Calculated properties

DFT-PBEsol run on hexagonal AcBr₃ (space group P6₃/m) (remark: without LO-TO splitting) finished: highest zone-center phonon frequency = 150 cm-1
MACE-MPA-0 (machine-learned potential) run on Mo4S4SeTe3 (space group P3m1) (remark: doubtful: it includes the strain energy of another functional's geometry) finished: formation energy = -0.6 eV/atom
DFT-PBE run on orthorhombic TaMo₆ (space group Fmmm), +3% [010] uniaxial strain, lateral dimensions fixed finished: density of states within about 0.2 eV of the Fermi level = 0.562 states/eV per atom, uniaxial stress, positive in tension = 10.55 GPa
DFT (LDA) run on trigonal CuZn₂O₃ (space group P3m1) finished: density of states within about 0.4 eV of the Fermi level = 0.438 states/eV per atom
DFT (LDA) run on CuPt-ordered InAlP₂ (space group R3m), -4.5% biaxial strain parallel to (0001), zero out-of-plane strain finished: theoretical band gap = 0.7 eV; vs measured: In0.5Al0.5P (zincblende random alloy, F-43m): smallest direct gap 2.6 eV (film, low-temperature optical absorption)
DFT-PBE run on hexagonal TiWCP (space group P6̄m2), -0.5% uniaxial strain parallel to [0001] finished: mean transverse strain = 0.191 %
DFT-PBEsol run on CuPt-type InGaP₂, -0.75% (0001) biaxial strain finished: hole mass (harmonic mean over directions) = 0.134 m_e
PET-OMAD-S (machine-learned potential) run on orthorhombic PtAuSn₈ (space group C222) finished: bulk modulus = 63 GPa